- monoclinic BaIPtSr in P2_1/m: MACE-MPA-0 (machine-learned potential) average volume per atom 36.5 A^3/atom
- orthorhombic BaInPtSn2 in Imm2, -1.6% biaxial strain in the (001) plane: rev-vdW-DF2 average volume per atom 27.8 A^3/atom
- hexagonal C3Ca3Se in P-6m2: optB88-vdW average volume per atom 19.0 A^3/atom
- triclinic Ga2MgSe3Te in P1: LDA average volume per atom 25.9 A^3/atom
- AgBiOSe in P4/nmm, +3% biaxial strain in the (110) plane: r²SCAN average volume per atom 19.9 A^3/atom
- TaCoGe in P4/nmm, +1.5% uniaxial strain along [001]: PBEsol average volume per atom 13.9 A^3/atom
- CaAgGaTe3 in Cm: r²SCAN average volume per atom 35.0 A^3/atom
- NbIrCo2 in P4/mmm, -1.6% biaxial strain in the (110) plane: PET-OMat-S (machine-learned potential) average volume per atom 12.9 A^3/atom
- In2GaAlP3As in Cm: MACE-MPA-0 (machine-learned potential) average volume per atom 24.3 A^3/atom
- monoclinic AlNaP2S6 in C2: HSE06+D3 average volume per atom 21.0 A^3/atom
- tetragonal AgCu5Pt2 in I4/mmm: PBEsol average volume per atom 13.0 A^3/atom
- triclinic F6MnSn in P-1: PET-OMat-S (machine-learned potential) average volume per atom 16.1 A^3/atom [measured: F6MnSn (R-3): volume = 14.93 Å³/atom (diffraction)]